How well do first-principles methods describe Al7C3N3 (P63mc)?

### Volume
| source | value | notes |
|---|---|---|
| r2SCAN meta-GGA | 11.09 Å³/atom | calculated |
| GGA-PBEsol | 11.12 Å³/atom | calculated |
| experiment | 10.99 Å³/atom | diffraction |

### Density
| source | value | notes |
|---|---|---|
| r2SCAN meta-GGA | 3.08 g/cm³ | calculated |
| GGA-PBEsol | 3.07 g/cm³ | calculated |
| experiment | 3.046 g/cm³ | - |
| experiment | 3.102 g/cm³ | X-ray density, X-ray diffraction |